Volume: calculated and measured

Cs2Zn(N3)4 (Pca21): experiment: 18.31 Å³/atom (diffraction); 18.53 Å³/atom (diffraction) | calculated: DFT (r2SCAN) 18.36 Å³/atom
6H-PbI2 (P3m1): experiment: 41.84 Å³/atom (diffraction) | calculated: r2SCAN+D3(BJ) 42.99 Å³/atom; rVV10 42.76 Å³/atom; rev-vdW-DF2 42.44 Å³/atom; DFT-LDA 39.06 Å³/atom; PBE+D3(BJ) 41.92 Å³/atom; r2SCAN+rVV10 42.38 Å³/atom; PET-OMat-S+D3(BJ) (machine-learned potential) 41.85 Å³/atom; MACE-MPA-0+D3(BJ) (machine-learned potential) 42.51 Å³/atom
TlSbO3 (P6322): experiment: 17.40 Å³/atom (diffraction) | calculated: r2SCAN+rVV10 17.21 Å³/atom
UV2O8 (Pnma): experiment: 15.90 Å³/atom (diffraction) | calculated: DFT (r2SCAN) 16.76 Å³/atom; r2SCAN+rVV10 14.66 Å³/atom
TbRh3B (Pm-3m): experiment: 14.55 Å³/atom (diffraction) | calculated: DFT (r2SCAN) 14.56 Å³/atom
Th2Te3O11 (P21/c): experiment: 13.53 Å³/atom (293 K, diffraction) | calculated: DFT (r2SCAN) 13.72 Å³/atom
chalcopyrite CuAlSe2 (I-42d): experiment: 21.54 Å³/atom (diffraction) | calculated: DFT-LDA 20.74 Å³/atom; PET-OMat-S (machine-learned potential) 22.16 Å³/atom; DFT (PBEsol) 21.34 Å³/atom; B3LYP 22.91 Å³/atom; DFT (PBE) 22.23 Å³/atom; OFR2 21.23 Å³/atom; hybrid DFT (HSE06) 21.93 Å³/atom; SCAN 21.46 Å³/atom
NaMnCrF6 (P321): experiment: 12.98 Å³/atom (diffraction) | calculated: r2SCAN+U 12.91 Å³/atom
Ce6Mg23Si (Fm-3m): experiment: 25.86 Å³/atom (298 K, diffraction) | calculated: DFT (r2SCAN) 25.8 Å³/atom
MnAsO4·H2O (C2/c): experiment: 9.94 Å³/atom (4 K, diffraction) | calculated: r2SCAN+U+rVV10 10.46 Å³/atom; r2SCAN+rVV10 10.44 Å³/atom; r2SCAN+U 10.68 Å³/atom; DFT (r2SCAN) 10.65 Å³/atom; DFT (PBEsol) 10.57 Å³/atom
Pb2MnO4 (P-421c): experiment: 14.98 Å³/atom (diffraction) | calculated: DFT (PBE) 15.83 Å³/atom; PBE0 15.25 Å³/atom; DFT (PBEsol) 14.87 Å³/atom; RPBE 16.67 Å³/atom; DFT-LDA 14.26 Å³/atom; hybrid DFT (HSE06) 15.28 Å³/atom; DFT (r2SCAN) 15.21 Å³/atom; LAK 15.97 Å³/atom
C24H20BNa (I-42m): experiment: 10.65 Å³/atom (295 K, diffraction) | calculated: r2SCAN+rVV10 9.95 Å³/atom
C3H4KN7O (P21): experiment: 11.08 Å³/atom (153 K, diffraction) | calculated: r2SCAN+rVV10 10.56 Å³/atom
C5H11CuNO7S (P21): experiment: 9.38 Å³/atom (293 K, diffraction) | calculated: r2SCAN+rVV10 8.95 Å³/atom
C6H14Cr3N2O10 (P-1): experiment: 9.85 Å³/atom (273 K, diffraction) | calculated: r2SCAN+U+rVV10 9.14 Å³/atom
Dy4GaSbS9 (Aea2): experiment: 21.73 Å³/atom (293 K, diffraction) | calculated: DFT (r2SCAN) 21.94 Å³/atom; PBE0 21.86 Å³/atom; optB86b-vdW 21.5 Å³/atom; DFT (PBE) 22.21 Å³/atom; r2SCANh 21.87 Å³/atom; RPBE 23.15 Å³/atom; AM05 21.2 Å³/atom; HSE06+D3 20.67 Å³/atom